When Sr2PI (space group R-3m) is calculated with GGA-PBEsol, the lowest optical phonon at the zone centre (negative if imaginary) is 62.14 cm⁻¹, the mean lattice thermal conductivity at 300 K is 1.803 W/(m K), the lattice thermal conductivity across the c axis at 300 K is 2.076 W/(m K), the lattice thermal conductivity along the c axis at 300 K is 1.256 W/(m K) and the mean lattice thermal conductivity at 300 K with a single isotope of each element is 1.806 W/(m K).
We ran PBE+D4 on diamond (carbon) (under uniaxial strain of +1.6% in the [001] direction) and found that its hole mass (harmonic mean over directions) is 0.341 m_e, its energy relative to the unstrained cell is 4.688 meV/atom and its uniaxial stress, positive in tension is 16.55 GPa. Experimentally, unstrained C (diamond, Fd-3m) has a hole mass of 0.75 m_e (Hall effective mass).
We ran LDA on B3 aluminium phosphide (under biaxial strain of -1.6% in the (110) plane) and found that its energy relative to the unstrained cell is 5.896 meV/atom and its mean in-plane stress, positive in tension is -2.975 GPa.
We ran vdW-DF2 on tetragonal BaO2 (space group I4/mmm) (-1.2% biaxial strain in the (001) plane) and found that its volume is 18.0 Å³/atom. Measurements on unstrained BaO2 (I4/mmm) find a volume of 16.52 Å³/atom (diffraction).
We ran HSE06@PBE on rock-salt strontium telluride (under biaxial strain of +1.2% in the (111) plane) and found that its calculated smallest direct gap is 3.197 eV. As measured, unstrained SrTe (Fm-3m) has a smallest direct gap of 3.6 eV (optical spectroscopy).
When MoNb (space group Cmme) is calculated with PET-MAD-S 1.6 (machine-learned potential), the lowest optical phonon at the zone centre (negative if imaginary) is 86.42 cm⁻¹.
We ran GW (G₀W₀@PBE) on boron nitride (BN) (space group P-6m2) (under biaxial strain of -3% in the (0001) plane) and found that its calculated band gap is 6.20 eV. As measured, unstrained BN (P-6m2) has an optical gap of 6.04 eV (deep-UV cryogenic micro-photoluminescence of the exciton).
We ran GGA-PBEsol on V3Sn (space group Pm-3n) (on the lattice of Nb3Sn) and found that its calculated band gap is 0.00 eV. When unstrained V3Sn (A15, Pm-3n) is measured, the band gap is 0 eV (a metal, no gap).